{"compound": "C1 N1 Ti1 W1", "space_group": "R3m", "system": "under an applied pressure of 3 GPa", "method": "r2SCAN", "lattice parameter along the a axis [Å]": 3.037, "lattice parameter c [Å]": 15.03, "density [g/cm3]": 10.70, "average nearest-neighbor distance ⟨dNN⟩ [Å]": 2.123, "minimum distance from C to its nearest neighbors [Å]": 2.085, "maximum first-shell bond length around carbon [Å]": 2.120}
{"compound": "tin tungsten selenide SnWSe4", "space_group": "P2/m", "method": "rev-vdW-DF2", "lattice parameter along the a axis [Å]": 5.802, "unit-cell parameter b [Å]": 3.585, "lattice parameter c [Å]": 6.924, "density [g/cm3]": 7.141, "average nearest-neighbor distance ⟨dNN⟩ [Å]": 2.581, "cell angle beta (conventional cell) [degrees]": 93.11}
{"compound": "Ag7Cd", "space_group": "Cmmm", "system": "+2% biaxial strain in the (010) plane", "method": "PBEsol", "lattice parameter along the a axis [Å]": 5.861, "unit-cell parameter b [Å]": 7.958, "lattice parameter c [Å]": 5.881, "density [g/cm3]": 10.50, "average nearest-neighbor distance ⟨dNN⟩ [Å]": 2.871, "minimum distance from Ag to its nearest neighbors [Å]": 2.867}
{"compound": "cubic perovskite LaAlO3", "system": "uniaxial strain ∥ [111]: -1.6%", "method": "r2SCAN", "lattice parameter along the a axis [Å]": 3.772, "density [g/cm3]": 6.622, "average nearest-neighbor distance ⟨dNN⟩ [Å]": 2.039, "minimum distance from Al to its nearest neighbors [Å]": 1.886, "maximum first-shell bond length around aluminum [Å]": 1.886, "mean transverse strain ε_trans [%]": 0.305, "lab value": "unstrained LaAlO3 (E2_1 (perovskite type), Pm-3m): a = 3.79 Å (listed as cubic, diffraction); unstrained LaAlO3 (rhombohedral perovskite, R-3c): density 6.51 g/cm³"}
{"compound": "B20 FeSi", "method": "PBE", "lattice parameter along the a axis [Å]": 4.448, "density [g/cm3]": 6.336, "average nearest-neighbor distance ⟨dNN⟩ [Å]": 2.277, "lab value": "a = 4.489 Å (B20, 298 K), density 6.2 g/cm³ (ε (cubic), 300 K)"}
{"compound": "Nb3WO8", "space_group": "P2/m", "method": "r2SCAN", "lattice parameter along the a axis [Å]": 4.956, "unit-cell parameter b [Å]": 2.831, "lattice parameter c [Å]": 9.926, "density [g/cm3]": 7.042, "average nearest-neighbor distance ⟨dNN⟩ [Å]": 1.994, "cell angle beta (conventional cell) [degrees]": 90.24}
{"compound": "Ru2HgSi", "space_group": "P4/mmm", "method": "PBEsol", "lattice parameter along the a axis [Å]": 2.924, "lattice parameter c [Å]": 6.781, "density [g/cm3]": 12.34, "average nearest-neighbor distance ⟨dNN⟩ [Å]": 2.581, "minimum distance from Si to its nearest neighbors [Å]": 2.475, "maximum first-shell bond length around silicon [Å]": 2.475}
{"compound": "fluorite-type ScH2", "space_group": "Fm-3m", "method": "r2SCAN", "lattice parameter along the a axis [Å]": 4.771, "density [g/cm3]": 2.873, "average nearest-neighbor distance ⟨dNN⟩ [Å]": 2.066, "minimum distance from H to its nearest neighbors [Å]": 2.066, "maximum first-shell bond length around hydrogen [Å]": 2.066, "lab value": "a = 4.783 Å (298 K, X-ray powder diffraction), density 2.851 g/cm³ (CaF2 type, 298 K)"}
{"compound": "NbWCo6 intermetallic", "space_group": "P-6m2", "system": "-2.4% isotropic strain within the (0001) plane", "method": "PBEsol", "lattice parameter along the a axis [Å]": 4.945, "lattice parameter c [Å]": 4.126, "density [g/cm3]": 11.98, "average nearest-neighbor distance ⟨dNN⟩ [Å]": 2.401, "minimum distance from Nb to its nearest neighbors [Å]": 2.473, "maximum first-shell bond length around niobium [Å]": 2.546}
{"compound": "vanadium niobium selenide VNbSe4", "space_group": "Cmmm", "system": "+2% isotropic strain within the (001) plane", "method": "PBEsol", "lattice parameter along the a axis [Å]": 8.843, "unit-cell parameter b [Å]": 8.908, "lattice parameter c [Å]": 3.307, "density [g/cm3]": 5.860, "average nearest-neighbor distance ⟨dNN⟩ [Å]": 2.480, "minimum distance from V to its nearest neighbors [Å]": 2.428}
{"compound": "paraelectric LiNbO3", "space_group": "R-3c", "method": "PBEsol", "lattice parameter along the a axis [Å]": 5.184, "lattice parameter c [Å]": 13.64, "density [g/cm3]": 4.642, "average nearest-neighbor distance ⟨dNN⟩ [Å]": 1.972, "minimum distance from Nb to its nearest neighbors [Å]": 1.979, "maximum first-shell bond length around niobium [Å]": 1.979, "lab value": "a = 5.138, c = 13.499 Å (diffraction); LiNbO3 (trigonal, R3c): density 4.64 g/cm³ (X-ray density)"}
{"compound": "ordered AlP0.75Sb0.25", "space_group": "Cm", "method": "r2SCAN", "lattice parameter along the a axis [Å]": 13.23, "unit-cell parameter b [Å]": 3.989, "lattice parameter c [Å]": 6.918, "density [g/cm3]": 2.979, "average nearest-neighbor distance ⟨dNN⟩ [Å]": 2.400, "cell angle beta (conventional cell) [degrees]": 100.0}